{"compound": "alpha-titanium nitride bromide", "space_group": "Pmmn", "method": "r2SCAN+rVV10", "computed E_gap [eV]": 0.89}
{"compound": "dicopper sulfide", "space_group": "Pn3̄m", "experimental value": "Cu2S (P21/c): band gap 1.2 eV (p-type)", "method": "HSE06 hybrid DFT", "computed E_gap [eV]": 2.80}
{"compound": "thionyl difluoride", "space_group": "Pmn2₁", "method": "HSE06 hybrid DFT", "computed E_gap [eV]": 7.08}
{"compound": "TaInO₃", "space_group": "Fd3̄m", "method": "HSE06 hybrid DFT", "computed E_gap [eV]": 0.00}
{"compound": "LaTl₂NaS₃", "space_group": "P2₁/m", "method": "r2SCAN+rVV10", "computed E_gap [eV]": 1.36}
{"compound": "Ga₂BeO₄", "space_group": "Pnma", "method": "G0W0 with spin-orbit coupling", "computed E_gap [eV]": 6.27}
{"compound": "Mn₂GeAs₃", "space_group": "Imm2", "method": "r2SCAN meta-GGA", "computed E_gap [eV]": 0.00}
{"compound": "ZrTeSe₂", "space_group": "P2₁/m", "method": "HSE06 hybrid DFT", "computed E_gap [eV]": 0.32}
{"compound": "3R-copper scandium oxide", "experimental value": "optical gap 3.88 eV (3-layer polytype, powder, UV-vis absorption spectra)", "method": "DD-r2SCANH with spin-orbit coupling", "computed E_gap [eV]": 3.96}
{"compound": "BiSbSe₄", "space_group": "Cm", "method": "HSE06 hybrid DFT", "computed E_gap [eV]": 1.19}
{"compound": "ordered Ga₀.₅Al₀.₅Bi", "space_group": "I4̄2d", "method": "DFT-LDA", "computed E_gap [eV]": 0.00}
{"compound": "Ta₇GdO₁₉", "space_group": "P6̄c2", "method": "HSE06 hybrid DFT", "computed E_gap [eV]": 4.80}